Computed values

Experiment gives TiH2 (Fm-3m) a volume of 7.25 Å³/atom (diffraction). At the DFT (PBEsol) level, delta-TiH2 in Fm-3m shows a mean atomic volume of 7.0 Å³ per atom. According to DFT (PBEsol), ZnCdMgTe₃ in P3m1, trigonal has a single-crystal elastic constant C13 of 27.98 GPa, a single-crystal elastic constant C33 of 71.48 GPa, a single-crystal elastic constant C44 of 12.86 GPa, an isotropic Poisson ratio (VRH) of 0.338, a polycrystalline longitudinal sound velocity of 3.488 km s⁻¹ and a v_t (polycrystal) of 1.725 km s⁻¹. At the DFT (PBEsol) level, Au₂LaB₂ in I4/mmm, tetragonal (remark: doubtful: the cell is unstable against strain in DFT) shows a single-crystal elastic constant C11 of 87.31 GPa, a single-crystal elastic constant C12 of 222.3 GPa, a single-crystal elastic constant C13 of 118.0 GPa, a single-crystal elastic constant C33 of 219.7 GPa and a single-crystal elastic constant C44 of 60.85 GPa. At the MS2 level, MgZn2S3 in I-4m2 (remark: doubtful: it includes the strain energy of another functional's geometry) shows a formation enthalpy of -1.06 eV atom⁻¹.